First-principles data

MgAl4 in C2/m, (001) surface, 12.5 Å film by AM05 (remark: doubtful: it includes the strain energy of another functional's geometry) -> surface energy per unit area 1.25 J m-2
GaScAl2B2N6 in Cm by hybrid DFT (HSE06) -> calculated Eg 4.12 eV
ordered Ge₂.₅Si₀.₅N₄ in I4̄ by DFT-PBEsol -> a-axis length 6.773 Å, c-axis length 6.714 Å
Ta4NbC5 in C2/m by WC -> N(E) within ~0.4 eV of EF 0.323 states/eV per atom
PtZn2 in Fm-3m, Ni substituting for Pt, 1 in 8 by DFT-PBE -> a-axis length 5.945 Å, avg. dopant–NN distance (8 neighbors) 2.486 Å, relative change in mean atomic volume -1.669 %
Fe6CoNiB8 in C2 by DFT-PBEsol -> net spin moment 0.45 Bohr magnetons per atom
SnGeSi₂O₈ in C2 by rigid-ion Morse (force field) (remark: doubtful: the cell and its end members may not have kept one structure) -> ΔH_mix relative to GeSiO₄ (F222) and SnSiO₄ (F222) 0.277 meV/atom
LiAg, film, in (101̄0) orientation,, ≈8 Å thick, Li → Au substitution at the outermost Li sites by WC -> N(E) within ~0.2 eV of EF 0.291 states/eV per atom
tetradymite-type Sb₂SeTe₂, neutral interstitial Se, 35-atom simulation cell, +2% equibiaxial strain parallel to (0001) by PBE+D3(BJ) -> max. displacement of host atoms 0.972 Å
rock salt rubidium bromide(110) surface in Fm3̄m, 12.4-Å-thick slab by DFT (r2SCAN) -> VBM depth below vacuum 5.67 eV
β-InSe in P63/mmc, sheet, 2 layers by r2SCAN+D3(BJ)-ATM -> cleavage energy Ecl 0.22 J m-2
SnGe2Si3N8 in C2, Ga substituting for Si (site 2 of 2), 1 in 6 by DFT (r2SCAN) -> energy of substitution 3.16 eV
ordered Ta₀.₅Nb₀.₅Ru(110) surface in P4/mmm, 6.5-Å-thick slab by DFT-PBEsol -> N(E) within ~0.2 eV of EF 0.850 states/eV per atom
ordered In₀.₅Ga₀.₅Se in P6₃mc by PBE+D3(BJ) -> lowest ω_opt(Γ) (< 0 if imaginary) 18.18 cm-1
La₂SbF₂Cl in P4mm by DFT-PBE -> calculated max. energy gap near EF 0.237 eV, calculated highest occupied to lowest unoccupied eigenvalue gap 0.237 eV
TiGe2O6 in C2/c by DFT-PBEsol -> ΔEf -2.18 eV per atom
KPd₂O₃ in R3̄m, neutral K vacancy, 24-site supercell, all Δμ = 0 relative to the elemental phases by PW91 (remark: doubtful: it includes the strain energy of another functional's geometry) -> defect formation enthalpy ΔHf 2.49 eV
In in Fm-3m, (001) surface, 9.2 Å film by r2SCAN+D4 -> N(E) within ~0.2 eV of EF 0.417 states/eV per atom
SrCdSnH₂ in P3m1 by PET-OMat-S (machine-learned potential) -> ΔEf -0.28 eV per atom
WSe2, neutral W vacancy in a sheet, 36-atom cell by DFT (r2SCAN) (remark: doubtful: the moment doesn't fit the electron count, so bands are partly filled on this k-mesh) -> net μ_spin per cell 1.324 Bohr magnetons, largest on-site spin moment 0.074 Bohr magnetons
hexagonal cesium cadmium bromide by r2SCAN0 -> calculated Eg 5.30 eV [measured: optical gap = 4.1 eV (experimental value quoted from earlier work)]
PtNiCu₂(010) surface in Cm, 4.0-Å-thick slab by DFT-PBEsol -> net spin moment 0.23 Bohr magnetons per atom
CsLiTeO₄(100) surface in I4̄, 15.1-Å-thick slab by HSE06@PBE -> calculated Eg 4.41 eV
aluminum nitride, nanosheet by RPBE -> calculated Eg 2.84 eV